compound & space group & system & experiment & method & result \\
\hline
BiI$_{2}$O$_{2}$Y & P4mm, No. 99 & +3% (001) biaxial strain, out-of-plane dimension fixed & - & MS2 & calculated direct gap E$_{g}$,dir 2.228 eV \\
chalcopyrite cadmium germanium diarsenide & I$\bar{4}$2d, No. 122 & uniaxially strained by -3% along [110] & unstrained CdGeAs2 (I-42d): band gap 0.52 eV (298 K) & B1WC & calculated direct gap E$_{g}$,dir 0.547 eV \\
Hf$_{2}$O$_{8}$TaY & I$\bar{4}$m2, No. 119 & - & - & r²SCAN+D3(BJ) & calculated direct gap E$_{g}$,dir 3.697 eV \\
HSbSr & R3m, No. 160 & - & - & B3PW91 & calculated direct gap E$_{g}$,dir 2.625 eV \\
Ge$_{2}$I$_{6}$Mg & C2/m, No. 12 & - & - & DFT-HSE06 & calculated direct gap E$_{g}$,dir 3.020 eV \\
Al$_{2}$InNP$_{2}$ & Imm2, No. 44 & - & - & DFT-HSE06 & calculated direct gap E$_{g}$,dir 1.777 eV \\
GeO$_{8}$Si$_{3}$ & P2/m, No. 10 & - & - & BLYP & calculated direct gap E$_{g}$,dir 2.762 eV \\
RbZn2AlS4 & I-42m & - & - & TM & calculated direct gap E$_{g}$,dir 1.563 eV \\
ε-FeSi & P213 & +3% biaxial strain in the (001) plane, other dimensions held & unstrained FeSi (cubic FeSi (B20), P213): smallest direct gap 0.07 eV (single crystal, 7 K, spectroscopic ellipsometry) & DFT-HSE06 & calculated direct gap E$_{g}$,dir 1.508 eV; ΔE vs. the undeformed cell 33.12 meV atom⁻¹; average in-plane stress (σ$_{xx}$ + σ$_{yy}$)/2 (tensile > 0) 15.81 GPa \\
Br$_{4}$I$_{2}$InNaSr$_{2}$ & P1, No. 1 & under 1 GPa pressure & - & DD-r²SCANH & calculated direct gap E$_{g}$,dir 5.155 eV \\
K$_{2}$SbTe$_{4}$Y & P2/m, No. 10 & - & - & evGW0@r²SCAN & calculated direct gap E$_{g}$,dir 2.065 eV \\
GaN$_{2}$Sc & Amm2, No. 38 & - & - & PBE0 & calculated direct gap E$_{g}$,dir 2.681 eV \\